Computed values

According to PBEsol, CoNiGeSi (space group P2₁/m, No. 11) has a ΔHf of -0.5 eV per atom.

At the vdW-DF-C09 level, a sheet of GeGa2Te4 (space group R3m) (2 layers) shows a theoretical band gap of 0.0 eV.

According to RPBE, HfTiSi₂(100) surface (space group Pmn2₁, No. 31) (7.4 Å film) (remark: doubtful: it includes the strain energy of another functional's geometry) has a surface energy γ of 1.8 J/m2.

According to SevenNet-0 (machine-learned potential), ThB₁₂ (space group Fm3̄m, No. 225) has a ΔHf of -0.3 eV per atom.

At the PET-OMAD-S (machine-learned potential) level, YSc(112̄0) surface (space group P6̄m2, No. 187) (6.9 Å film) shows a surface energy γ of 1.1 J/m2.

In experiments on CoFe (Pm-3m), the ordered moment is 2.9 μB (for Fe, ordered alloy, neutron diffraction and magnetometer). According to PBE, CoFe (space group Cmmm, No. 65) has a mean density of states in a window of roughly ±0.2 eV centred on EF of 0.827 states/eV per atom, a Fermi velocity averaged over the Fermi surface of 3.829 10⁵ m/s, a spin polarisation near the Fermi level of -63.88 % and a largest atomic spin magnetic moment of 2.662 μ_B.

At the SCAN level, MgHfTiO₅ (space group Amm2, No. 38) shows a mh* (harmonic average over directions) of 2.999 m0.

According to PBE, InGaAl₂Sb₄ (space group P4̄m2, No. 115) has a c13 of 32.64 GPa, a c33 of 69.21 GPa and a c44 of 32.71 GPa.

At the PBE level, a (100) film of LiAl3 (about 10 Å thick, with In for the outermost Al) shows a mean density of states in a window of roughly ±0.2 eV centred on EF of 0.365 states/eV per atom.

According to PBE, Ti₃CrFe₄S₈ (space group P3̄m1, No. 164) has a net magnetic moment μ of 0.8 Bohr magnetons per atom.

According to HSE06@PBE, a 2D sheet of Hf₂ZrSe₆ (space group R3̄, No. 148) (1 layer) has an E_vac − E_CBM of 4.6 eV.

According to PBE+D3(BJ), neutral antisite Ge on the Sn sublattice (next to 2 Ge and 2 Sn) in GeSn₃ (space group P2/m, No. 10) (32-atom cell) has a mean density of states in a window of roughly ±0.4 eV centred on EF of 0.124 states/eV per atom.

Measurements on ZnO (P63mc) find a = 3.249 Å and a density of 5.606 g/cm³ (zincite). At the PBEsol level, wurtzite ZnO (space group P63mc) shows a cell parameter a of 3.231 Å, a cell parameter along the c axis of 5.216 Å, a mass density of 5.730 g/cm³, a ⟨dNN⟩ of 1.970 Å and a shortest interatomic distance d_min of 1.970 Å.

According to PET-OMat-S (machine-learned potential), a Ga-on-Si substitution (site 2 of 2) in GeSi₃O₈ (space group P2/m, No. 10) (1 in 12) has a ΔE_sub of 3.9 eV.

At the PBE level, MnFe₂Co (space group P4mm, No. 99) shows a wavenumber of the lowest-lying optical phonon at the Brillouin zone centre (negative if imaginary) of 192.1 1/cm.

According to SevenNet-l3i5+D3(BJ) (machine-learned potential), a sheet of Zn2PBr (space group P3m1) (2 layers) has a cleavage energy of 0.3 J/m2.

According to PBEsol, a neutral vacant Ta site in TaNb₂N₃ (space group P6̄2m, No. 189) (36-atom cell) has an average outward displacement of the defect's nearest neighbors of 0.114 Å and a max. displacement of host atoms of 0.167 Å.

At the HSE06@PBE level, ottemannite Sn₂S₃ (space group Pnma, No. 62) shows a theoretical minimum vertical band gap of 1.116 eV.

At the PET-OMAD-S (machine-learned potential) level, Sc₄InB₂N₇ (space group Cm, No. 8) shows a bulk modulus of 134 GPa.

According to PBE, LaYO₃(112̄0) surface (space group P3m1, No. 156) (3.8 Å film) (remark: doubtful: it includes the strain energy of another functional's geometry) has a surface energy γ of 0.9 J/m2.

At the r²SCAN+rVV10 level, a 2D sheet of SiSSe (space group P3m1, No. 156) (3 layers) shows a cleavage energy of 0.3 J/m2.

Experiment gives NaCl (Fm-3m) an electron affinity of 0.8 eV (published photoelectric threshold minus luminescence-excitation gap). At the HSE06@PBE level, the (110) surface of rock-salt NaCl (space group Fm-3m) (4.0 Å film) shows an E_vac − E_CBM of 1.8 eV.

According to GW (G₀W₀@PBE), NaSr₂O₆Cl (space group Fm3̄m, No. 225) has a theoretical band gap of 3.6 eV.

According to HSEsol, Al₄PAs₂Sb(112̄0) surface (space group R3m, No. 160) (6.1 Å film) (remark: doubtful: the step to a band edge, which was taken from another method's bands, may not hold here) has a theoretical band gap of 0.6 eV.